Calculated properties

Calculations on TaCo2Al (space group Fm-3m) with MS-PBEl yield a DOS within ~0.4 eV of E_F of 0.228 states/eV per atom, a DOS spin polarization near E_F of 98.45 % and a largest local magnetic moment (spin contribution) of 1.125 μB. Experimentally, it has an ordered moment of 0.75 μB (for Co).
Calculations on substitutional zinc on the platinum site in L12 Pt₃Ag (on 1 of 24 sublattice sites) with BLYP yield a DOS within ~0.4 eV of E_F of 0.852 states/eV per atom.
With LDA, we obtain for a neutral zinc monovacancy (5-fold site) in Ga5 Sr2 Zn3 (space group #115) (periodic cell with 30 atoms) a DOS within ~0.4 eV of E_F of 0.374 states/eV per atom.
Calculations on substitutional iron on the iridium site (next to 6 Ir, 2 Ru and 5 Si) in Ir3 Ru1 Si2 (space group #26) (on 1 of 12 sublattice sites) with r2SCAN yield a DOS within ~0.4 eV of E_F of 0.483 states/eV per atom, a DOS spin polarization near E_F of -0.82 %, a cell spin magnetic moment of 2.929 μB and a largest local magnetic moment (spin contribution) of 2.937 μB.
With PBEsol, we obtain for Au5Ag7 (space group Pmm2) a DOS within ~0.4 eV of E_F of 0.272 states/eV per atom.
Calculations on substitutional cobalt on the chromium site (site 1 of 2) in Cr2 Hf1 N5 Nb2 (space group #160) (on 1 of 8 sublattice sites) with r2SCAN+rVV10 (remark: doubtful: the cells may differ in a second way, such as a distortion that only some of them made, so their differences needn't come from the stated change) yield a DOS within ~0.4 eV of E_F of 0.303 states/eV per atom, a DOS spin polarization near E_F of 11.43 % and a cell spin magnetic moment of 19.31 μB.
Calculations on Pb substituting for Si in Ca2Pd6Si (space group R-3m) (1 in 4) with PBEsol yield a DOS within ~0.4 eV of E_F of 0.250 states/eV per atom.
With r2SCAN, we obtain for a neutral gold monovacancy (site 2 of 2) in Au6 In1 Mg1 (space group #187) (periodic cell with 24 atoms) (remark: doubtful) a DOS within ~0.4 eV of E_F of 0.331 states/eV per atom.
Calculations on a neutral native tantalum interstitial in S4 Se4 Ta1 W3 (space group #44) (periodic cell with 24 atoms) with HSE06+D3(BJ) yield a DOS within ~0.4 eV of E_F of 0.200 states/eV per atom.
Calculations on substitutional zinc on the ruthenium site in CsCl-type ruthenium monosilicide (space group #221) (on 1 of 16 sublattice sites) with HSE06 yield a DOS within ~0.4 eV of E_F of 0.162 states/eV per atom.
With r2SCAN, we obtain for substitutional lead on the germanium site in TaGe₂ (tantalum digermanide) (space group #153) (on 1 of 18 sublattice sites) (remark: doubtful: the average over energy may be far from the value at the Fermi level itself, and can even change the other way) a DOS within ~0.4 eV of E_F of 0.304 states/eV per atom.
With PBEsol, we obtain for substitutional yttrium on the lanthanum site in LaCoO₃ (lanthanum cobalt oxide) (space group #167) (on 1 of 8 sublattice sites) a DOS within ~0.4 eV of E_F of 0.649 states/eV per atom.
With r2SCAN, we obtain for a neutral P-on-Nb antisite in NbRhP (space group Pnma) (24-atom cell) a DOS within ~0.4 eV of E_F of 0.487 states/eV per atom.
With r2SCAN, we obtain for Ir4 Re1 (space group #87) a DOS within ~0.4 eV of E_F of 0.827 states/eV per atom, a G_VRH of 237.2 GPa, a polycrystalline Young's modulus (Hill) of 588.8 GPa, an elastic stiffness constant C11 of 660.1 GPa, an elastic stiffness constant C12 of 219.6 GPa and an elastic stiffness constant C13 of 255.3 GPa.
With LDA, we obtain for Au2 Mg7 Pt2 (space group #44) a DOS within ~0.4 eV of E_F of 0.325 states/eV per atom.
With r2SCAN+SOC, we obtain for substitutional sodium on the palladium site in delafossite PdCoO₂ (space group #166) (on 1 of 7 sublattice sites) a DOS within ~0.4 eV of E_F of 0.227 states/eV per atom.
Calculations on neutral carbon at an interstitial site in Ga1 Ir7 (space group #225) (periodic cell with 32 atoms) with optB88-vdW yield a DOS within ~0.4 eV of E_F of 0.811 states/eV per atom.
Calculations on Ca substituting for Sr in SrPtPd2As (space group C2/m) (1 in 6) with OFR2 yield a DOS within ~0.4 eV of E_F of 0.459 states/eV per atom.
Calculations on substitutional tin on the chromium site (site 1 of 2) in Cr1 Mo2 N4 W1 (space group #156) (25% Sn-doped) with r2SCAN yield a DOS within ~0.4 eV of E_F of 0.374 states/eV per atom, a DOS spin polarization near E_F of 12.32 %, a cell spin magnetic moment of 7.208 μB and a largest local magnetic moment (spin contribution) of 2.663 μB.
Calculations on substitutional platinum on the copper site in Ca1 Cu2 Si1 (space group #194) (on 1 of 16 sublattice sites) with optB88-vdW yield a DOS within ~0.4 eV of E_F of 0.363 states/eV per atom.
With PBEsol, we obtain for Co1 Hf1 Rh1 Sc1 (space group #216) a DOS within ~0.4 eV of E_F of 0.726 states/eV per atom, a DOS spin polarization near E_F of 4.58 % and a largest local magnetic moment (spin contribution) of 0.564 μB.
With HSE06, we obtain for substitutional tin on the magnesium site in La4 Mg3 (space group #65) (on 1 of 12 sublattice sites) a DOS within ~0.4 eV of E_F of 1.092 states/eV per atom.
Calculations on Ag2 F8 In1 Ni1 (space group #10) with r2SCAN+rVV10 yield a DOS within ~0.4 eV of E_F of 0.409 states/eV per atom, a DOS spin polarization near E_F of 46.62 % and a largest local magnetic moment (spin contribution) of 1.491 μB.
With HSE06, we obtain for Ag3 In9 Ni2 Pd1 (space group #156) a DOS within ~0.4 eV of E_F of 0.239 states/eV per atom.
With PBEsol+SOC, we obtain for Au6 Mn2 Pd3 (space group #12) a DOS within ~0.4 eV of E_F of 0.406 states/eV per atom, a largest local magnetic moment (spin contribution) of 3.910 μB and a maximum absolute site-resolved orbital moment m_orb of 0.013 μB.
Calculations on Cu3 Pt1 Zn4 (space group #51) with HISS yield a DOS within ~0.4 eV of E_F of 0.224 states/eV per atom.
With HSE06, we obtain for a neutral selenium monovacancy (site 3 of 3) in S2 Se2 Sn1 Ti1 (space group #8) (periodic cell with 36 atoms) (remark: doubtful: the run may have ended in a false, metastable or unconverged electronic or spin state) a DOS within ~0.4 eV of E_F of 0.233 states/eV per atom.
With PBEsol, we obtain for Nb3WO6 (space group P1) (remark: doubtful: it relaxed to a cell whose proportions differ from the given one's by over 8%) a DOS within ~0.4 eV of E_F of 0.611 states/eV per atom.
With LDA, we obtain for substitutional arsenic on the germanium site in Co6 Ge2 Si1 (space group #189) (on 1 of 6 sublattice sites) a DOS within ~0.4 eV of E_F of 1.332 states/eV per atom, a DOS spin polarization near E_F of -48.39 %, a cell spin magnetic moment of 14.4 μB and a largest local magnetic moment (spin contribution) of 0.872 μB.
Calculations on a neutral native silicon interstitial in Si15 Sn1 (space group #156) (periodic cell with 64 atoms) with LDA (remark: doubtful: a label or description may not fit the structure that was computed) yield a DOS within ~0.4 eV of E_F of 0.110 states/eV per atom.
Calculations on YbMn2Ge2 (space group I4/mmm) with PBEsol+SOC (remark: 4f moments left out) yield a DOS within ~0.4 eV of E_F of 0.619 states/eV per atom, a largest local magnetic moment (spin contribution) of 2.099 μB and a maximum absolute site-resolved orbital moment m_orb of 0.022 μB. When YbMn2Ge2 (I4/mmm) is measured, the ordered moment is 3.03 μB (for Mn, at 10 K, by neutron diffraction, on a powder).
With r2SCAN, we obtain for neutral rhodium on the niobium site (site 1 of 7) in Nb13 Rh3 (space group #38) (periodic cell with 32 atoms) a DOS within ~0.4 eV of E_F of 0.800 states/eV per atom.